Simulation summary

[LDA] GaGe5 [#187] (remark: doubtful: it includes the strain energy of another functional's geometry): formation energy from the elements = 0.3 eV/atom
[PBEsol] SrCaNCl [#160] (remark: doubtful): hole effective mass (harmonic mean over directions) = 2.437 m0
[r2SCAN] TiAuIn [#216], biaxially strained by +3% in the (001) plane: strain energy = 16.45 meV atom⁻¹, mean in-plane stress (negative in compression) = 4.270 GPa
[LDA (VWN)] Gd3HfO [P-4m2]: calculated energy gap = 0.0 eV
[r²SCAN+D3(BJ)-ATM] AsP5 [#8]: formation energy from the elements = 0.0 eV/atom
[MN15-L] Li2SrBr4 [C2/m]: conduction-band effective mass = 0.44 m0
[MACE-MPA-0 (machine-learned potential)] VRuPtAu [#47], biaxially strained by +1.5% in the (100) plane: strain energy = 6.266 meV atom⁻¹, mean in-plane stress (negative in compression) = 4.272 GPa
[PBEsol] HgZn4SSe4 [#119]: K0 = 64 GPa
[HSE06] BaCu4As2 [#65], biaxially strained by +2.4% in the (100) plane: calculated energy gap = 0.0 eV
[PBEsol+SOC] MgY3O [Pm-3m]: D(E) averaged from about 0.4 eV below to about 0.4 eV above EF = 0.729 states/eV per atom
[r2SCAN] SrAl2O4 [#5]: static εr = 11
[PBEsol+D3(BJ)] MgZn2Al3 [Cmmm]: D(E) averaged from about 0.2 eV below to about 0.2 eV above EF = 0.349 states/eV per atom
[r2SCAN] BeCdZnTe2Se [C2]: static εr = 10
[r²SCAN+SOC] MoCuAl2 [P4/mmm]: D(E) averaged from about 0.2 eV below to about 0.2 eV above EF = 0.330 states/eV per atom, highest spin moment of any atom = 0.584 Bohr magnetons, maximum absolute m_orb over all atomic sites = 0.012 Bohr magnetons
[r²SCAN+rVV10] hexagonal BN: volume = 9 Å3/atom; vs experimental value: volume 9.04 Å³/atom (diffraction)
[PET-MAD-S 1.6 (machine-learned potential)] La3AlO [#221]: lowest ω_opt(Γ) (< 0 if imaginary) = 71.28 cm-1
[r2SCAN] Y2AuZnSi2 [#187]: D(E) averaged from about 0.2 eV below to about 0.2 eV above EF = 0.553 states/eV per atom
[HSE06] HgSn2ZnS4 [#12]: formation energy from the elements = -0.4 eV/atom
[TM] Y4HfZrN6 [#12], biaxially strained by -3.6% in the (001) plane: D(E) averaged from about 0.4 eV below to about 0.4 eV above EF = 0.186 states/eV per atom
[PET-OMat-S (machine-learned potential)] BaPt2Cu3 [#191]: K0 = 98 GPa
[vdW-DF3-opt2] Cu2HgGeSe2Te2 [#42], +1.6% equibiaxial strain in (010), other strain components zero: D(E) averaged from about 0.2 eV below to about 0.2 eV above EF = 0.130 states/eV per atom
[AM05] TiCrNiAl [#216], +1.2% strain applied along the [001] axis: D(E) averaged from about 0.2 eV below to about 0.2 eV above EF = 1.477 states/eV per atom, Fermi-surface average of vF = 1.242 10⁵ m/s, spin polarization near EF = -77.03 %, highest spin moment of any atom = 1.014 Bohr magnetons, strain energy = 0.527 meV atom⁻¹, applied uniaxial stress (σ > 0 for tension) = 1.113 GPa
[r2SCAN] rock-salt SnSe [Fm-3m], +2.4% uniaxial strain along [110], other dimensions held: calculated energy gap = 0.0 eV; vs experimental value: unstrained SnSe (orthorhombic distorted rocksalt): band gap 0.9 eV
[PET-MAD-S 1.6+D3(BJ) (machine-learned potential)] Cs3AuBr2 [I4/mmm]: shear modulus (VRH average) = 5.95 GPa, modulus of elasticity (Hill average) = 15.24 GPa, elastic constant C11 = 19.38 GPa, elastic constant C12 = 13.37 GPa, elastic constant C13 = 1.83 GPa, elastic constant C33 = 31.45 GPa